Simulation summary

CuO (P42/mmc, #131), -4.5% biaxial strain in the (001) plane, other dimensions held; DFT-PBEsol; DOS within ~0.2 eV of EF: 0.558 states/eV per atom; Fermi-surface average of vF: 3.011 10⁵ m/s
PtPd2NiSi4 (Pm); DFT-PBEsol; DOS within ~0.2 eV of EF: 0.295 states/eV per atom
SiGe (P63/mmc, #194); GFN1-xTB (tight binding); DOS within ~0.2 eV of EF: 0.493 states/eV per atom; Fermi-surface average of vF: 6.287 10⁵ m/s; energy relative to the Cm phase: 367.8 meV atom⁻¹
VPS4, 2D sheet; DFT (LDA); DOS within ~0.2 eV of EF: 0.410 states/eV per atom
PTaSi2 (R3m, #160), at 8 GPa; DFT-PBEsol; DOS within ~0.2 eV of EF: 0.323 states/eV per atom; Fermi-surface average of vF: 7.070 10⁵ m/s
Zr3Al (Pm-3n), on the lattice of Nb3Al; DFT-PBEsol (remark: doubtful); DOS within ~0.2 eV of EF: 0.993 states/eV per atom
MoFeGa (I4mm, #107), +1.2% uniaxial strain along [001]; DFT-PBE (remark: doubtful); DOS within ~0.2 eV of EF: 0.735 states/eV per atom; Fermi-surface average of vF: 2.993 10⁵ m/s
Zr2Ti2CN3 (R-3m, #166), +0.75% biaxial strain in the (0001) plane; TPSS; DOS within ~0.2 eV of EF: 0.344 states/eV per atom
NbAg2 (I4/mmm, #139), at 9 GPa; DFT (LDA); DOS within ~0.2 eV of EF: 0.650 states/eV per atom; Fermi-surface average of vF: 5.787 10⁵ m/s
Mo2Ru2CAs3 (P3m1); DFT-PBE; DOS within ~0.2 eV of EF: 1.007 states/eV per atom
Fe6PtNi (P4/mmm), -1.5% biaxial strain in the (110) plane; DFT-PBEsol; DOS within ~0.2 eV of EF: 1.015 states/eV per atom; spin polarization near the Fermi level: -56.21 %; largest atomic spin magnetic moment: 2.673 μ_B; strain energy: 3.809 meV atom⁻¹; mean in-plane normal stress in the tension-positive convention: -3.236 GPa
TaNbAsP (Imm2, #44); DFT-PBE; DOS within ~0.2 eV of EF: 0.143 states/eV per atom
KCoSe2 (C2/c, #15); DFT-PBE (remark: not the ground state); DOS within ~0.2 eV of EF: 0.685 states/eV per atom; spin polarization near the Fermi level: -10.56 %; largest atomic spin magnetic moment: 1.112 μ_B
SiTe3O (Cm, #8); r2SCAN+rVV10; DOS within ~0.2 eV of EF: 0.284 states/eV per atom
Hf2MnNi (P4/mmm); rSCAN; DOS within ~0.2 eV of EF: 0.594 states/eV per atom; Fermi-surface average of vF: 4.061 10⁵ m/s
Ru3Co (Pmm2), on the lattice of Ru3Rh; DFT (r2SCAN); DOS within ~0.2 eV of EF: 1.044 states/eV per atom; Fermi-surface average of vF: 3.630 10⁵ m/s; spin polarization near the Fermi level: -0.81 %; largest atomic spin magnetic moment: 1.674 μ_B
Ru4GeC3 (R3m, #160); DFT-PBE; DOS within ~0.2 eV of EF: 0.701 states/eV per atom
HfMoCN (P3m1, #156), -1.2% biaxial strain in the (0001) plane; DFT-PBEsol; DOS within ~0.2 eV of EF: 0.701 states/eV per atom; Fermi-surface average of vF: 3.226 10⁵ m/s; strain energy: 3.606 meV atom⁻¹; mean in-plane normal stress in the tension-positive convention: -4.419 GPa
Na2NiO2 (I4/mmm, #139); DFT-PBEsol (remark: not the ground state; doubtful); DOS within ~0.2 eV of EF: 0.193 states/eV per atom; spin polarization near the Fermi level: -99.98 %
TeMoO6 (Amm2, #38), at 6 GPa; DFT-PBE (remark: doubtful); DOS within ~0.2 eV of EF: 0.053 states/eV per atom
CsCl-type LiAu (Pm-3m, #221); PW91; DOS within ~0.2 eV of EF: 0.245 states/eV per atom; Fermi-surface average of vF: 8.810 10⁵ m/s
In2GaSe2S2 (P3m1, #156), at 8 GPa; optB88-vdW; DOS within ~0.2 eV of EF: 0.475 states/eV per atom
Ta2GeTe (Imm2, #44), +1.5% biaxial strain in the (010) plane; DFT-PBE; DOS within ~0.2 eV of EF: 0.248 states/eV per atom; Fermi-surface average of vF: 3.850 10⁵ m/s; strain energy: 5.924 meV atom⁻¹; mean in-plane normal stress in the tension-positive convention: 3.105 GPa
Cd3ZnO4 (Pmm2, #25); vdW-DF-cx (remark: doubtful); DOS within ~0.2 eV of EF: 0.024 states/eV per atom
Co2PdPt (P21/m); optB88-vdW; DOS within ~0.2 eV of EF: 1.098 states/eV per atom; spin polarization near the Fermi level: -67.77 %; largest atomic spin magnetic moment: 1.806 μ_B
BaSrV2O6 (P-6m2), no spin; DFT-PBEsol (remark: doubtful: the cell may not be fully relaxed); DOS within ~0.2 eV of EF: 0.450 states/eV per atom; energy difference E − EFM (reference initialized as FM): -2.48 meV per V atom
KCuVN2 (P-4m2, #115), -1% biaxial strain in the (001) plane; DFT-PBEsol; DOS within ~0.2 eV of EF: 0.427 states/eV per atom; strain energy: 2.152 meV atom⁻¹; mean in-plane normal stress in the tension-positive convention: -2.311 GPa
Hf3C2 (P63/mmc, #194), at 3 GPa; LDA (VWN); DOS within ~0.2 eV of EF: 0.263 states/eV per atom
PtCu4Al2 (R3m, #160); TPSS; DOS within ~0.2 eV of EF: 0.331 states/eV per atom
FeS (F-43m); PW91; DOS within ~0.2 eV of EF: 0.779 states/eV per atom; Fermi-surface average of vF: 4.235 10⁵ m/s; spin polarization near the Fermi level: 25.09 %; largest atomic spin magnetic moment: 0.505 μ_B; vs experiment: FeS (hexagonal): ordered moment = 4 μB (for Fe, neutron diffraction)
MnTe (Fm-3m); DFT (LDA) (remark: not the ground state); DOS within ~0.2 eV of EF: 0.641 states/eV per atom; Fermi-surface average of vF: 5.552 10⁵ m/s; spin polarization near the Fermi level: -28.61 %; Hill-averaged shear modulus GH: 37.70 GPa; Hill-averaged Young's modulus: 92.51 GPa; elastic stiffness c11: 137.5 GPa; vs experiment: MnTe (F-43m): Young's modulus = 34 GPa (film, nanoindentation on the)
B2 RuAl (Pm-3m), +2.4% uniaxial strain along [001]; DFT (r2SCAN); DOS within ~0.2 eV of EF: 0.775 states/eV per atom; Fermi-surface average of vF: 5.634 10⁵ m/s